Simulation summary

lithium nickelate [C2/c] by DFT-r2SCAN (remark: the magnetic order is undecided) => net magnetic moment μ 0.25 μB per atom
full-Heusler Ba2AuSb by DFT-r2SCAN => formation enthalpy -1.11 eV per atom
Mn16O31 [Fmm2] by r2SCAN+U => mean atomic volume 9.5 Å3/atom
Cs3CoI5 [Fm-3m] by DFT-PBE => formation enthalpy -1.06 eV per atom
Mn4Co4NiSn [R-3m] by DFT-PBE => ρ_calc 8.38 g/cc, atomization energy per atom 4.39 eV per atom, N(EF) 0.50 per eV per atom
trichloroborane [P63/m] by r2SCAN+D4 => mean atomic volume 25.8 Å3/atom [measured: volume = 26.21 Å³/atom (diffraction)]
La2YbO4I [P4/mmm] by the Hubbard-I limit (on PBEsol, with multiplets scaled to measurement) => CT energy (filled bands → 4f) 3.4 eV, Ln valence from DFT+Hubbard-I 3
Ca2Ni [P-3m1] by DFT-r2SCAN => max. atomic moment 0.13 Bohr magnetons, μ_0M_s 0.01 T, absolute spin polarisation at the Fermi level 18 %, FM stabilisation energy against the most favourable competing order 1.5 meV per magnetic atom
CaBiO2Cl [P21/m] by r2SCAN+rVV10 => ρ_calc 5.42 g/cc, decomposition energy (negative if stable) -56 meV/atom, atomization energy per atom 4.64 eV per atom
FeNbO4 [C2/m] by r2SCAN+U => max. atomic moment 3.93 Bohr magnetons, μ_0M_s 0.00 T, FM stabilisation energy against the most favourable competing order -86 meV per magnetic atom
tantalum monochloride [P63], no spin by r2SCAN+rVV10 => ρ_calc 6.77 g/cc, atomization energy per atom 5.35 eV per atom, N(EF) 0.749 per eV per atom
MnCrVSe3 [Cc] by DFT-r2SCAN => max. atomic moment 4.30 Bohr magnetons, μ_0M_s 0.00 T, FM stabilisation energy against the most favourable competing order -104.2 meV per magnetic atom